Stillinger-Weber (force field) gives wurtzite ZnS [P63mc] a shear modulus (Hill average) of 22.23 GPa, a Young's modulus (Hill average) of 61.01 GPa, an elastic constant C11 of 110.9 GPa, an elastic constant C12 of 64.74 GPa, an elastic constant C13 of 63.22 GPa and an elastic constant C33 of 111.7 GPa. Experimentally, ZnS (P63mc) has a shear modulus of 33.3 GPa (single crystal), a Young's modulus of 87.3 GPa (single crystal), a C11 of 131.2 GPa, a C12 of 60 GPa (single crystal, ultrasonic), a C13 of 50.9 GPa and a C33 of 140 GPa (single crystal, ultrasonic).
PET-MAD-S 1.6 (machine-learned potential) predicts that Li₂AuGe [#216] has a volume of 14.7 Å³/atom. Experiment gives it a volume of 14.68 Å³/atom (diffraction).
PBE+D3(BJ) gives BiVC₂ [#156] a volume of 15.3 Å³/atom.
DFT-LDA gives CdPbTe₂ [#115] a mean electron mass of 0.23 m_e.
GGA-PBE gives NaLuS2 [R-3m] (+3.6% shear strain between [1-100] and [11-20]) a hole mass (harmonic mean over directions) of 0.541 m_e, an energy relative to the unstrained cell of 3.719 meV/atom and a shear stress of 1.502 GPa.
GGA-PBEsol gives CaPbPBr [#25] (remark: without LO-TO splitting) a top optical phonon of 293 cm-1.
PBE+D3(BJ) predicts that ordered Ga₀.₅Al₀.₅As [#156] has a lowest optical phonon at the zone centre (negative if imaginary) of 60.70 cm⁻¹.
r2SCAN meta-GGA gives cobalt blue (CoAl₂O₄) a largest spin moment on one atom of 2.432 μB. Experiment gives CoAl2O4 (Fd-3m) an ordered moment of 1.9 μB (spinel, for Co, collinear, along [001]).
vdW-DF-C09 gives VReS₂Te₂ [#187] (using the MoReS₂Te₂ cell parameters) a calculated band gap of 0.00 eV.
GGA-PBEsol predicts that Ti₄MoN₅ [#187] (using the W₄MoN₅ cell parameters) has a density of states within about 0.2 eV of the Fermi level of 0.793 states/eV per atom.
GGA-PBEsol predicts that LiPb [#59] has a volume of 23.1 Å³/atom. In experiments on LiPb (R-3m), the volume is 22.21 Å³/atom (diffraction).
GGA-PBEsol predicts that ordered AlP₀.₅As₀.₅ [#156] (+2.4% [0001]/[11̄00] shear strain) has a calculated band gap of 1.47 eV.
SevenNet-0 (machine-learned potential) predicts that Si₄GeC₂Sn [#6] ((100) plane strained biaxially by +1.5%) has an energy relative to the unstrained cell of 3.180 meV/atom and a mean in-plane stress, positive in tension of 2.059 GPa.
optB88-vdW gives Mo₃ReS₈ [#187] ((0001) plane strained biaxially by +1.6%) a density of states within about 0.4 eV of the Fermi level of 0.276 states/eV per atom.
GGA-PBE predicts that YGaAl2O6 [R32] (+1% biaxial strain in the (0001) plane) has an energy relative to the unstrained cell of 2.345 meV/atom and a mean in-plane stress, positive in tension of 3.796 GPa.
SCAN gives a two-dimensional (2D) nanosheet of Ge₂NCl (+2% in-plane biaxial strain) an electron affinity of 4.02 eV.
PET-OMAD-S (machine-learned potential) predicts that HfPt₃Si₄ [#6] has an energy of formation of -0.63 eV/atom.
GGA-PBE predicts that NaCl-type barium telluride has a Poisson's ratio (Hill average) of 0.257, a longitudinal speed of sound in a polycrystal of 3.186 km/s, a transverse speed of sound in a polycrystal of 1.821 km/s and an elastic Debye temperature of 170.7 K.
DFT-LDA gives VCl₃ (vanadium(III) chloride) [#148] (under biaxial strain of +1.5% in the (0001) plane, other dimensions fixed) (remark: not the ground state) a largest spin moment on one atom of 1.725 μB.
PET-OMat-S (machine-learned potential) predicts that MnFe₄Co₂Ni₃ [#99] has a bulk modulus of 145 GPa.
MACE-MPA-0 (machine-learned potential) gives MnCo₃PbSi₃ [#146] (remark: without LO-TO splitting) a top optical phonon of 360 cm-1.
SevenNet-l3i5+D3(BJ) (machine-learned potential) gives ordered Mg₀.₈Zn₀.₂O [#166] an energy of formation of -2.54 eV/atom.
PBE+U gives InNiF3 [Pm-3m] a net moment of 0.00 μB/atom.
GGA-PBE gives YSc₆InN₈ [#25] ((001) plane strained biaxially by -0.75%) a longest distance from Sc to its first shell of neighbours of 2.342 Å and a strain normal to the (001) plane of 0.380 %.